Computed values

Calculations on the (010) surface plane of MgP2Si in Pna2_1, orthorhombic (film 8.1 angstroms in thickness) with PET-OMAD-S (machine-learned potential) yield an E_surf of 0.78 J/m². Calculations on Al6NbTi in C2/m, monoclinic with DFT (PBEsol) yield a cell parameter a of 9.392 Å, a lattice constant b of 3.816 Å and a lattice parameter c of 7.639 Å. Calculations on NiSnBr6 in R3 with rev-vdW-DF2 yield a formation enthalpy of -0.79 eV atom⁻¹. Calculations on a bromine atom occupying a selenium lattice site (Br(Se)) (4-fold site) in Ag4CsSe3 in P4/mmm, tetragonal (1 out of 12) with DFT (PBEsol) yield a D(E) averaged from about 0.4 eV below to about 0.4 eV above E_F of 0.309 states/eV per atom. Calculations on the (100) surface of Cu3In2AlO6 in C2/m (15.2 Å film) with DFT (PBEsol) yield an E_surf of 1.24 J/m². With MACE-MPA-0 (machine-learned potential), we obtain for the (001) surface plane of B1 CTi (film 10.8 angstroms in thickness) an E_surf of 2.15 J/m². Measurements on CTi (Fm-3m) find a mean surface energy of 1.19 J/m² (face). Calculations on Al2B5GaN8 in Pm, monoclinic with DFT (PBEsol) yield a cell parameter a of 4.584 Å, a lattice constant b of 2.762 Å, a lattice parameter c of 9.688 Å, a density ρ of 3.923 g/cc, a nearest-neighbor distance averaged over all atoms of 1.617 Å and a cell angle beta (conventional cell) of 90.17 °. Calculations on O6SnSr2Ti in P4/mmm, tetragonal with DFT (r2SCAN) yield an average volume per atom of 12.7 Å3/atom. Calculations on the (110) surface plane of O5Ta2 in Cmmm, orthorhombic (film 7.4 angstroms in thickness) with DFT (PBE) yield a calculated energy band gap of 2.77 eV. Measurements on O5Ta2 (phase not stated) find a band gap of 4.0 eV (n-type). With DFT (PBE), we obtain for the (100) surface of Sr2CuO3 in Immm (7.1 Å film) an E_surf of 1.17 J/m². Calculations on the (010) surface plane of B2CoNi in Amm2, orthorhombic (film 7.3 angstroms in thickness) with DFT (PBE) yield an E_surf of 2.74 J/m². With DFT (PBE), we obtain for a film, in (001) orientation, of N5Ta3 (thickness ~10 Å, V replacing the outermost Ta atoms) an E_vac − E_CBM of 4.51 eV. Calculations on hcp Y with DFT (PBEsol) yield a D(E) averaged from about 0.4 eV below to about 0.4 eV above E_F of 1.657 states/eV per atom. Calculations on a zirconium atom occupying a hafnium lattice site (Zr(Hf)) in cubic Laves phase HfNi2 (1 out of 8) with DFT (PBEsol) yield a D(E) averaged from about 0.4 eV below to about 0.4 eV above E_F of 0.782 states/eV per atom. With PBEsol+U, we obtain for a neutral nickel vacancy (V(Ni)) in a sheet of NiO2 (with -1.5% equibiaxial in-plane strain applied to a 36-atom cell) a net μ_spin per cell of 4 Bohr magnetons and a largest local spin magnetic moment μ_spin of 0.641 Bohr magnetons. With DFT (r2SCAN), we obtain for the (100) surface plane of stishovite (O2Si) in P4_2/mnm, tetragonal (film 14.8 angstroms in thickness) an E_vac − E_CBM of 3.67 eV. In experiments on O2Si (amorphous), the electron affinity is 0.9 eV (298 K). Calculations on the (010) surface plane of CoIrSi2 in Pmc2_1, orthorhombic (film 6.2 angstroms in thickness) with DFT (PBE) yield a nearest-neighbor distance averaged over all atoms of 2.274 Å, a vertical distance between the film's topmost and bottommost nuclei of 5.115 Å and a shortest nearest-neighbor distance of 2.266 Å. With MACE-MPA-0 (machine-learned potential), we obtain for KPb in P4/mmm, tetragonal (remark: doubtful: the cell and its end members may not have kept one structure) a ΔH_mix from the Fm-3m end members K and Pb of -33.46 meV atom⁻¹. With DFT (PBE), we obtain for the (100) surface plane of PtRe2RuSi2 in Pmn2_1, orthorhombic (film 5.9 angstroms in thickness) a calculated energy band gap of 0.00 eV. With DFT (PBE), we obtain for a neutral Nb vacancy in Ta2NbC3 in P-3m1 (24-atom cell) a D(E) averaged from about 0.4 eV below to about 0.4 eV above E_F of 0.272 states/eV per atom. With DFT (PBE), we obtain for B2Hf in Cmmm, orthorhombic an average volume per atom of 10.0 Å3/atom. As measured, B2Hf (P6/mmm) has a volume of 9.90 Å³/atom (diffraction). With HSE06@PBE, we obtain for an atomically thin sheet of AsN in Cmc2_1, orthorhombic (thickness 1 layer) a calculated energy band gap of 2.79 eV. Calculations on a neutral lanthanum-on-iron antisite (La(Fe)) in Fe2LaO6Sr in R32, rhombohedral (supercell of 40 atoms) with DFT (PBEsol) yield a mean outward relaxation of the nearest neighbours around the defect of 0.244 Å and a largest displacement magnitude among host-lattice atoms of 0.487 Å. With rev-vdW-DF2, we obtain for the (110) surface plane of C2HfZr in P4/mmm, tetragonal (film 6.9 angstroms in thickness) a calculated energy band gap of 0.00 eV. Calculations on a bromine atom occupying a selenium lattice site (Br(Se)) (next to 3 Ta) in Se2TaTe2W in P3m1, trigonal (doped at 1 in 8, biaxially strained by +2% in the (0001) plane) with MACE-MPA-0 (machine-learned potential) (remark: doubtful: it includes the strain energy of another functional's geometry) yield a substitutional energy of 0.12 eV. With EAM (force field), we obtain for the (110) surface plane of Ag2Mg in C2/m, monoclinic (film 11.9 angstroms in thickness) an E_surf of 0.80 J/m². With DFT (PBE), we obtain for a neutral silicon-on-magnesium antisite (Si(Mg)) (site 1 of 2) in Mg2N4SiSn in I-4, tetragonal (pure-element reservoirs, 32-atom supercell) (remark: doubtful: it includes the strain energy of another functional's geometry) a formation energy E_f of 4.06 eV. With DFT (r2SCAN), we obtain for ThCr2Si2-type As2BaPd2 (remark: doubtful: the average over energy may be far from the value at the Fermi level itself, and can even change the other way) a D(E) averaged from about 0.4 eV below to about 0.4 eV above E_F of 0.491 states/eV per atom. With DFT (LDA), we obtain for an atomically thin sheet of Mo2S3Se in Cm, monoclinic (thickness 1 layer) (remark: doubtful: it includes the strain energy of another functional's geometry) a formation enthalpy of -0.99 eV atom⁻¹. With DFT (PBE), we obtain for the (100) surface plane of SeTe in C2, monoclinic (film 5.6 angstroms in thickness) an E_vac − E_CBM of 5.07 eV. Calculations on the (010) surface of Ni2Si in Pnma (3.7 Å film) with DFT (PBEsol) yield a D(E) averaged from about 0.2 eV below to about 0.2 eV above E_F of 0.980 states/eV per atom. With DFT (PBEsol), we obtain for Cs2Se4Te in C2/m, monoclinic a mean Cs–neighbor distance (10 nearest neighbors) of 3.731 Å.